Within optPBE-vdW, Ti₆TaAl₅ [Cmmm] is found to have a cell volume per atom of 17 Å³ per atom.

Within HSE12s, CN [Pnnm] (at 16 GPa) is found to have a cell volume per atom of 6 Å³ per atom.

Within MACE-MPA-0 (machine-learned potential), ZrSiO4 [R-3m] is found to have a cell volume per atom of 10 Å³ per atom. When ZrSiO4 (I41/amd) is measured, the volume is 10.94 Å³/atom (diffraction).

Hf2Zr4RuSn2 [Amm2] was studied in HSE06, where its cell volume per atom equals 22 Å³ per atom.

Within PBEsol, Mg₃MnO₄ [Pmmm] (biaxially strained by -1.6% in the (010) plane) is found to have a cell volume per atom of 9 Å³ per atom.

LaTaN₂O [Fmmm] (-1.5% uniaxial strain parallel to [100]) was studied in HSE06, where its cell volume per atom equals 13 Å³ per atom.

Within EAM (force field), Pd₉Ni₂Au [P4/mmm] (at 6 GPa) is found to have a cell volume per atom of 14 Å³ per atom.

IrCo₆Ti₅ [Cmmm] was studied in r²SCAN, where its cell volume per atom equals 13 Å³ per atom.

Within MACE-MPA-0+D3(BJ) (machine-learned potential), C₁₀H₁₀O₄Te₂ [P1̄] (at 1.5 GPa) is found to have a cell volume per atom of 11 Å³ per atom.

Pd₈CuAuIn₆ [I4/mmm] was studied in r²SCAN, where its cell volume per atom equals 17 Å³ per atom.

Within MACE-MPA-0 (machine-learned potential), Mo4CrSi3 [I4/mcm] (-1% biaxial strain in the (100) plane) is found to have a cell volume per atom of 14 Å³ per atom.

Within LDA, CrAu3 [Pm-3m] (+1% biaxial strain in the (001) plane) is found to have a cell volume per atom of 16 Å³ per atom.

BaSrBi4O12 [C2/m] was studied in r²SCAN, where its cell volume per atom equals 17 Å³ per atom.

chalcopyrite CdGeAs2 [I-42d] was studied in LDA, where its cell volume per atom equals 24 Å³ per atom.

Within r²SCAN, orthorhombic CaVO₃ (at 8 GPa) is found to have a cell volume per atom of 10 Å³ per atom.

Within HISS, V6WFe [Amm2] (-0.5% biaxial strain in the (001) plane) is found to have a cell volume per atom of 13 Å³ per atom.

Lu₃Ru₂Al [P4/mmm] (biaxially strained by -2.4% in the (001) plane) was studied in PBEsol, where its cell volume per atom equals 19 Å³ per atom.

Pb₂GeS₄ [P2₁/m] was studied in HSE06, where its cell volume per atom equals 26 Å³ per atom. Measurements on Pb2GeS4 (P21/c) find a volume of 25.22 Å³/atom (diffraction).

Within MACE-MPA-0 (machine-learned potential), Sr₂CaO₂I₂ [C2/m] is found to have a cell volume per atom of 28 Å³ per atom.

Within MACE-MPA-0 (machine-learned potential), Cd5HgS3Te3 [Cm] is found to have a cell volume per atom of 31 Å³ per atom.

Ni₂InSn₃ [Pn3̄m] was studied in PET-OMat-S (machine-learned potential), where its cell volume per atom equals 20 Å³ per atom.

HfTiZr4Si4 [P4/m] (-1% biaxial strain in the (001) plane) was studied in r²SCAN+SOC, where its cell volume per atom equals 18 Å³ per atom.

ZrPdAuIn [F4̄3m] (biaxially strained by -1% in the (111) plane) was studied in MACE-MPA-0 (machine-learned potential), where its cell volume per atom equals 19 Å³ per atom.

Within PET-MAD-S 1.6 (machine-learned potential), Pb₅S₂Se₂Te [C2/m] is found to have a cell volume per atom of 29 Å³ per atom.

Within rVV10, C2H12B2N2 [P21/c] is found to have a cell volume per atom of 7 Å³ per atom. Experimentally, it has a volume of 7.55 Å³/atom (100 K, diffraction).

TiAu₄ [I4/m] (biaxially strained by +2% in the (001) plane) was studied in r²SCAN+rVV10+SOC, where its cell volume per atom equals 17 Å³ per atom.

Within r²SCAN, Ga₂F₃ [C2/m] (at 8 GPa) is found to have a cell volume per atom of 13 Å³ per atom.

C₁₀H₆Se₂ [P1̄] (biaxially strained by +1% in the (001) plane) was studied in HSE06+D3, where its cell volume per atom equals 12 Å³ per atom. In the lab, unstrained C10H6Se2 (P-1) shows a volume of 12.25 Å³/atom (298 K, diffraction).

Within PET-OMAD-S (machine-learned potential), Rh₂In₂Sn [P3̄m1] is found to have a cell volume per atom of 19 Å³ per atom.

Within MACE-MPA-0 (machine-learned potential), L21 Co₂FeSi is found to have a cell volume per atom of 11 Å³ per atom.

Within rev-vdW-DF2, Ti₃S₂Te₄ [P3m1] is found to have a cell volume per atom of 24 Å³ per atom.

Within optB88-vdW, IrAlCl₆ [C2/m] is found to have a cell volume per atom of 22 Å³ per atom.